Simulation summary

t-HfO2 by optB88-vdW => volume per atom 11.0 Å³ per atom; vs experimental value: HfO2 (P21/c): volume = 11.53 Å³/atom (diffraction)
BaSnZr2O6 [P4/mmm] by DFT-PBE (remark: doubtful) => effective mass of electrons 0.90 m0